According to SevenNet-0 (machine-learned potential), C1 Zn1 Zr2 in No. 194 has a volume per atom of 17.3 Å³ per atom. According to PBEsol, Zr2CrMn2Fe in C2/m (remark: doubtful) has a total magnetic moment per atom of 0.44 μB per atom. According to PBEsol on HSE06 bands+SOC, trigonal magnesium arsenide has a spherically averaged electron mobility μ$_{n}$ (300 K) of 189.7 cm² V⁻¹ s⁻¹, a mobility of electrons within the basal plane at room temperature of 179.3 cm² V⁻¹ s⁻¹, an electron mobility along the c axis at room temperature of 210.6 cm² V⁻¹ s⁻¹, a Tr(μ$_{h}$)/3 at room temperature of 140.6 cm² V⁻¹ s⁻¹, a hole mobility perpendicular to the c axis at room temperature of 55.05 cm² V⁻¹ s⁻¹ and a μ$_{h}$,c (300 K) of 311.8 cm² V⁻¹ s⁻¹. At the PBEsol level, Zr2TiPdSi4 in Pm (remark: without LO-TO splitting) shows a top zone-centre optical mode of 418 cm-1. According to HSE06, Bi1 F4 Tl1 in No. 123 has a theoretical direct band gap of 5.165 eV. According to r²SCAN+D3(BJ), Hf1 Se4 Ti1 in No. 10 has a lowest optical phonon frequency at Γ (imaginary shown as negative) of -47.98 cm-1. According to PBEsol, Ge1 Si1 W2 in No. 47 has a formation enthalpy of 0.28 eV/atom. According to r²SCAN0, cadmium sulphide in No. 186 (pressure: 10 GPa) has a volume per atom of 22.3 Å³ per atom. Experimentally, CdS (F-43m) at ambient pressure has a volume of 24.81 Å³/atom (diffraction). At the r2SCAN level, Ag4TiS4 in I-42m (remark: without LO-TO splitting) shows a top zone-centre optical mode of 394 cm-1. At the r2SCAN level, Ag2 Br6 Ge1 Sn1 in No. 146 (remark: doubtful: this method may have relaxed the cell to another structure than the given one; without LO-TO splitting) shows a top zone-centre optical mode of 205 cm-1. According to r2SCAN, MgPb3SeTe3 in R3m (remark: without LO-TO splitting) has a top zone-centre optical mode of 281 cm-1. According to rigid-ion Morse (force field), Mg4 O5 Zn1 in No. 166 ((0001) plane strained biaxially by -1.6%) has a volume per atom of 9.2 Å³ per atom.